Calculated properties

PBE run on AlLaSe3 (R3c) finished: volumetric mass density = 4.155 g/cm³, mean nearest-neighbor separation = 2.463 angstrom, unit-cell parameter a = 7.130 angstrom, c lattice constant = 21.94 angstrom, average distance from Al to its 3 nearest neighbors = 2.324 angstrom
PBE run on AgGaO2 (P3m1) finished: B0 = 88 GPa [observed: AgGaO2 (delafossite, R-3m): bulk modulus = 172 GPa (powder, high-pressure X-ray diffraction)]
SevenNet-l3i5+D3(BJ) (machine-learned potential) run on InO3Sc (R-3) finished: wavenumber of the lowest-lying optical phonon at the Brillouin zone centre (negative if imaginary) = 135.4 cm-1
PBE run on CHf4N3 (Pm-3m), O on the N site (ON), 1 in 12 finished: substitution energy = -1.18 eV
PW91 run on wurtzite CdTe (P63mc), (10-10) surface, 16.1 Å film finished: valence band maximum below the vacuum level = 5.36 eV [observed: CdTe (F-43m): ionisation energy = 5.8 eV]
PBEsol run on NZr (P6_3/mmc), neutral vacancy on the Zr sublattice (VZr), under +1.5% of biaxial strain in the (0001) plane, 36-atom cell finished: mean density of states in a window of roughly ±0.4 eV centred on EF = 0.273 states/eV per atom
PBE+D3(BJ) run on tetradymite-type Bi2Se2Te, two-dimensional structure, 3 layers finished: calculated Eg (direct) = 0.643 eV [observed: bulk Bi2Se2Te (alloy, R-3m): band gap = 0.25 eV (ARPES at 10-80 K)]
r2SCAN run on KAlSiO4 (P31c), Ga substituting for Si, 1 in 6 finished: unit-cell parameter a = 5.200 angstrom, c lattice constant = 8.814 angstrom, ⟨dNN⟩ (dopant site, 4-fold coordination) = 1.821 angstrom, relative variation of the volume per atom = 2.346 %